Ba2Zn4Al2SiGe (Amm2, No. 38), -1.5% uniaxial deformation along [001] by DFT-PBEsol -> density of states within about 0.2 eV of the Fermi level 0.373 states/eV per atom, energy relative to the unstrained cell 1.151 meV/atom, uniaxial stress, positive in tension -1.166 GPa
Cr2Mn (Cmcm) by DFT (r2SCAN) -> calculated band gap 0.00 eV
BeLi2Br4 (I-42m, No. 121) by AFQMC -> cohesive energy 3.315 eV/atom
NbMo3Ru4 (P-6m2, No. 187) by DFT-PBEsol -> volume 14.6 Å³/atom
Sr4SSe3 (P4/mmm, No. 123) by DFT (LDA) -> hole mass (harmonic mean over directions) 0.413 m_e, shear modulus (Hill average) 32.52 GPa, Young's modulus (Hill average) 80.72 GPa, elastic constant C11 92.90 GPa, elastic constant C12 46.53 GPa
In2Al3As3P2 (Imm2), at 6 GPa by CHGNet 0.3.0 (machine-learned potential) -> volume 22.5 Å³/atom
Ag2CuIn (P4/mmm, No. 123) by PET-OMat-S (machine-learned potential) (remark: without LO-TO splitting) -> highest zone-center phonon frequency 158 cm-1
CaAuCuSi2 (F222, No. 22) by mBEEF -> density of states within about 0.4 eV of the Fermi level 0.299 states/eV per atom
TiRhCuAl (F-43m) by hybrid DFT (HSE06) -> lowest optical phonon at the zone centre (negative if imaginary) 104.7 cm⁻¹
Ag6InSn (Fm-3m) by hybrid DFT (HSE06) (remark: doubtful: it includes the strain energy of another functional's geometry) -> formation energy -0.03 eV/atom
In4PAs2Sb (I-42m) by DFT (r2SCAN) -> formation energy -0.34 eV/atom
CaGa3Al (I4mm, No. 107), under an applied pressure of 8 GPa by DFT (r2SCAN) -> change in volume -10.04 %
LaCuGe3 (I4mm, No. 107) by DFT-PBEsol -> bulk modulus 89 GPa
MoO2 (R3m, No. 160) by SevenNet-0+D3(BJ) (machine-learned potential) (remark: without LO-TO splitting) -> highest zone-center phonon frequency 780 cm-1; vs measured: MoO2 (monoclinic, P21/c): highest zone-centre phonon = 740 cm⁻¹ (film, Raman spectroscopy)
Hg4MgS5 (R-3m, No. 166) by optB86b-vdW -> calculated band gap 0.00 eV
CaSrGe (F-43m, No. 216) by DFT (r2SCAN) -> formation energy -0.67 eV/atom